First-principles data

When Ni4 Pd1 Pt1 Ru2 [Pmm2, #25] (+1% biaxial strain parallel to (010)) is calculated with r²SCAN, the density of states N(E) averaged over approximately E_F ± 0.2 eV is 1.669 states/eV per atom, the energy relative to the unstrained structure is 2.113 meV/atom and the mean in-plane stress σ_∥ (positive = tensile) is 2.691 GPa. When Se2 Te2 V1 W1 [P-6m2, #187] is calculated with rev-vdW-DF2, the net magnetization is 0.15 Bohr magnetons per atom. When Pb2 Se1 Te3 Zn2 [P-4m2, #115] is calculated with r²SCAN (remark: doubtful: the gap is so narrow that the bands may be inverted), the conduction-band effective mass is 0.88 m_e. We ran r²SCAN+rVV10 on Al1 B4 N3 P2 [Fmm2, #42] (remark: doubtful) and found that its direction-averaged hole mass m_h (harmonic mean) is 0.751 m_e. When Fe6 Ge4 Zr1 [R-3m, #166] (120° spin structure) is calculated with PBEsol, the density of states N(E) averaged over approximately E_F ± 0.4 eV is 1.292 states/eV per atom, the maximum site-projected spin moment is 1.477 μ_B and the energy relative to the FM-initialized state is 153.3 meV per Fe atom. When Cu3 O6 Sc1 [Cmmm, #65] is calculated with SevenNet-0 (machine-learned potential), the lowest ω_opt(Γ) (< 0 if imaginary) is 100.3 cm⁻¹. When Co3 In12 Ni1 [Amm2, #38] (at 6 GPa) is calculated with r²SCAN, the atomic volume is 19.3 Å^3/atom. When Al4SiO8 [C2/m] (-3.6% biaxial strain in the (001) plane, other dimensions held) is calculated with r²SCAN, the conduction-band effective mass is 0.44 m_e. When Ce1 Co1 Si1 [P4/nmm, #129] (uniaxial strain ε = +0.75% along [001]) is calculated with PBEsol, the theoretical bandgap is 0.00 eV. In the lab, unstrained Ce1 Co1 Si1 (P4/nmm) shows a band gap of 0 eV (a metal, no gap). When Ga1 Ni4 Sc5 [P4/mmm, #123] is calculated with PET-OMat-S (machine-learned potential), the atomic volume is 16.5 Å^3/atom. We ran PET-OMat-S (machine-learned potential) on K3 Se3 Ta1 Te1 [Cmc21, #36] and found that its G_Hill is 7.86 GPa, its polycrystalline Young's modulus (Hill) is 19.68 GPa, its Poisson's ratio (Voigt–Reuss–Hill average) is 0.252, its polycrystalline longitudinal elastic wave velocity v_l is 2.490 km/s, its v_t (polycrystal) is 1.433 km/s and its θ_D from the mean sound velocity is 143.6 K. When BaZrF6 [Fm-3m] (-1.5% biaxial strain in the (110) plane) is calculated with r²SCAN, the median of the optical transition energies is 12.61 eV, the energy relative to the unstrained structure is 2.851 meV/atom and the mean in-plane stress σ_∥ (positive = tensile) is -1.053 GPa. We ran PBEsol on Co1 Fe3 Ni6 Pd2 [P4mm, #99] (+0.5% biaxial strain parallel to (110)) and found that its net magnetization is 1.23 Bohr magnetons per atom. We ran LAK on Co4 Hf1 In4 Pt4 Zr3 [P-43m, #215] and found that its density of states N(E) averaged over approximately E_F ± 0.4 eV is 0.225 states/eV per atom, its spin polarization near E_F is 45.41 % and its maximum site-projected spin moment is 1.867 μ_B. When Te2 Zr3 [I4/mmm, #139] (-1.5% biaxial strain parallel to (001)) is calculated with rev-vdW-DF2, the theoretical bandgap is 0.00 eV. When FeCo2InN [P4/mmm] is calculated with r²SCAN, the density of states N(E) averaged over approximately E_F ± 0.2 eV is 0.306 states/eV per atom, the spin polarization near E_F is -46.74 % and the maximum site-projected spin moment is 2.279 μ_B. We ran PBEsol on F6 K2 La1 Na1 [P4/mbm, #127] and found that its heat of formation is -3.22 eV per atom. When SrMg2Hg2 [I4/mmm] (+2.4% biaxial strain in the (100) plane) is calculated with HISS (remark: doubtful: the k-mesh, or the interpolation on it, may be too coarse), the density of states N(E) averaged over approximately E_F ± 0.2 eV is 0.506 states/eV per atom, the energy relative to the unstrained structure is 6.927 meV/atom and the mean in-plane stress σ_∥ (positive = tensile) is 0.236 GPa. We ran PBEsol+SOC on Mn2 Sn2 Yb1 [I4/mmm, #139] (remark: not the ground state; 4f moments left out) and found that its density of states N(E) averaged over approximately E_F ± 0.2 eV is 0.693 states/eV per atom, its maximum site-projected spin moment is 2.548 μ_B and its largest absolute orbital contribution to an atom's magnetic moment is 0.019 μ_B. When Ca4N2Se [Cmcm] (at 20 GPa) is calculated with PBEsol, the atomic volume is 15.8 Å^3/atom. We ran r²SCAN on Ag1 Mn1 S4 Ti1 [Imma, #74] and found that its atomic volume is 19.6 Å^3/atom. We ran r²SCAN on MnGa2S2Se2 [P1] and found that its direction-averaged hole mass m_h (harmonic mean) is 0.495 m_e, its G_Hill is 22.73 GPa, its polycrystalline Young's modulus (Hill) is 57.73 GPa, its maximum site-projected spin moment is 4.364 μ_B, its Poisson's ratio (Voigt–Reuss–Hill average) is 0.270 and its polycrystalline longitudinal elastic wave velocity v_l is 4.145 km/s. We ran PBEsol on Al1 Pt1 V1 [P63/mmc, #194] (↑↓↑↓ spin stacking of (10-10) planes) (remark: doubtful) and found that its maximum site-projected spin moment is 0.399 μ_B. When alpha-WO3 [P4/nmm, #129] (+6.75% shear deformation between [100] and [001]) is calculated with LDA (remark: doubtful), the direction-averaged hole mass m_h (harmonic mean) is 1.508 m_e. When Co4 Cu1 Pd1 [P-6, #174] is calculated with r²SCAN, the elastic stiffness constant C13 is 121.2 GPa, the elastic stiffness constant C33 is 351.6 GPa, the elastic stiffness constant C44 is 66.84 GPa, the maximum site-projected spin moment is 2.022 μ_B, the orbital moment m_orb of the most strongly magnetic element is 0.086 μ_B and the Poisson's ratio (Voigt–Reuss–Hill average) is 0.373. We ran PBEsol on Fe6 Ir1 Pt1 Ti8 [I4/mmm, #139] and found that its density of states N(E) averaged over approximately E_F ± 0.4 eV is 0.765 states/eV per atom, its G_Hill is 79.86 GPa, its polycrystalline Young's modulus (Hill) is 213.1 GPa, its elastic stiffness constant C11 is 308.0 GPa, its elastic stiffness constant C12 is 169.8 GPa and its elastic stiffness constant C13 is 164.8 GPa. When Cu2 Pt1 Ti1 [P4/mmm, #123] is calculated with PBEsol, the density of states N(E) averaged over approximately E_F ± 0.2 eV is 1.289 states/eV per atom, the average v_F is 2.371 10⁵ m/s, the spin polarization near E_F is 1.18 % and the maximum site-projected spin moment is 0.142 μ_B. We ran PET-OMat-S (machine-learned potential) on PbSn2Se3 [P21/m] and found that its heat of formation is -0.43 eV per atom. When Bi1 In4 P2 Sb1 [Pmm2, #25] (uniaxial strain ε = -1.5% along [100]) is calculated with MACE-MPA-0+D3(BJ) (machine-learned potential), the atomic volume is 30.8 Å^3/atom. We ran vdW-DF-cx on Sc3RuIr2Pb3 [P-62m] (remark: doubtful) and found that its density of states N(E) averaged over approximately E_F ± 0.2 eV is 0.518 states/eV per atom. We ran PBEsol on Cr1 Ni3 Pt4 [I4/mmm, #139] (uniaxial strain ε = -3.6% along [001]) and found that its energy relative to the unstrained structure is 10.51 meV/atom and its uniaxial stress σ (positive in tension) is -6.686 GPa. We ran r²SCAN on Ga1 Mg1 Ni2 [Pm-3m, #221] and found that its ρ_calc is 6.877 g/cm^3, its mean nearest-neighbour distance is 2.476 angstrom and its lattice parameter a is 5.889 angstrom.